First-principles data

At the AM05 level, Ti4Al2CN (P-3m1) shows a calculated band gap of 0.00 eV.
At the DFT-PBEsol level, RbMnPBr (Cc) (remark: not the ground state) shows a largest spin moment on one atom of 2.000 μB.
According to DFT (LDA), moncheite (platinum ditelluride) has a volume of 23.5 Å³ per atom. Experimentally, it has a volume of 24.43 Å³/atom (diffraction).
According to Stillinger-Weber (force field), ordered Hg0.5Zn0.5Se (R3m) (+1% biaxial strain in the (0001) plane) has an energy relative to the unstrained cell of 1.756 meV/atom and a mean in-plane stress, positive in tension of 1.104 GPa.
At the HSE06@PBE level, SrCa2F6 (I4/mmm) (-1.5% uniaxial strain along [100]) shows a calculated band gap of 9.26 eV.
At the DFT-PBE level, MnNbAs2 (P-3m1) (-2% biaxial strain in the (0001) plane) (remark: doubtful: it relaxed to a cell whose proportions differ from the given one's by over 8%) shows a calculated band gap of 0.00 eV.
At the DFT-PBEsol level, Na6SiWO8 (P2) (+1% biaxial strain in the (100) plane, other dimensions held) (remark: doubtful) shows a hole mass (harmonic mean over directions) of 3.017 m_e.
According to optB88-vdW, a sheet of WReSe4 has a density of states within about 0.2 eV of the Fermi level of 0.429 states/eV per atom.
According to PET-OMat-S (machine-learned potential), Mn3Ni9Ga4 (P4/mmm) (+0.8% biaxial strain in the (001) plane) has an energy relative to the unstrained cell of 0.465 meV/atom and a mean in-plane stress, positive in tension of 0.717 GPa.
According to SevenNet-0 (machine-learned potential), LuRu2Si2 (I4/mmm) (on the lattice of LaRu2Si2) (remark: without LO-TO splitting) has a top optical phonon of 307 cm⁻¹.
According to DFT-PBE, La6V23C (Fm-3m) has a net moment of 0.00 μB per atom.
According to MACE-MPA-0 (machine-learned potential), Sr2Zr2TeSe5 (Amm2) (remark: without LO-TO splitting) has a top optical phonon of 230 cm⁻¹.
At the PBE0 level, ordered Cd0.5Zn0.5O (P3m1) (+4.5% shear strain between [0001] and [1-100]) shows a calculated band gap of 1.95 eV.
According to SevenNet-0 (machine-learned potential), ordered CoGe0.4Si0.6 (P4/mmm) (+1.5% biaxial strain in the (001) plane) has an energy relative to the unstrained cell of 3.484 meV/atom and a mean in-plane stress, positive in tension of 3.324 GPa.
According to DFT-PBEsol, TiNbCSi (R3m) has an energy of formation of -0.66 eV per atom.
According to DFT-PBEsol, Ga2AlN3 (Imm2) has a hole mass (harmonic mean over directions) of 0.471 m_e.